Calculated properties

## SrTl2O2 (R-3m, rhombohedral)
HSE06+D3 results
mean atomic volume: 20.8 Å³/atom

## CsHBr2 (I4/mcm)
PET-MAD-S 1.6 (machine-learned potential) results
mean atomic volume: 34.6 Å³/atom

## PtCo3Al4 (Im-3m, cubic)
EAM (force field) results
mean atomic volume: 13.3 Å³/atom

## RhCo (I41/amd, tetragonal)
MACE-MPA-0 (machine-learned potential) results
mean atomic volume: 12.8 Å³/atom

## In4AlP3As2 (I-4m2, tetragonal)
PET-OMAD-S (machine-learned potential) results
mean atomic volume: 25.4 Å³/atom

## Rb2AlGaSe3S (P1, triclinic)
HSE06 hybrid DFT results
mean atomic volume: 32.2 Å³/atom

## Cd2Hg2ZnSe3S2 (Cm)
Stillinger-Weber (force field) results
mean atomic volume: 25.6 Å³/atom

## Sc4SnGeN (Cmcm, orthorhombic)
r2SCAN+D3(BJ) results
mean atomic volume: 19.1 Å³/atom

## BeCd3Se4 (P-43m, cubic)
r2SCAN-L results
mean atomic volume: 25.7 Å³/atom

## Na2CrO4 (sodium chromate) (I-42m, tetragonal)
HSE06 hybrid DFT results
mean atomic volume: 17.7 Å³/atom
observed: Na2CrO4 (Cmcm): volume 13.84 Å³/atom (diffraction)

## Na4Al2Sc2Te5Se3 (Cm, monoclinic)
HSE06 hybrid DFT results
mean atomic volume: 26.0 Å³/atom

## ordered Zr0.5Ti0.5O2 (I41md, tetragonal)
MACE-MPA-0 (machine-learned potential) results
mean atomic volume: 12.0 Å³/atom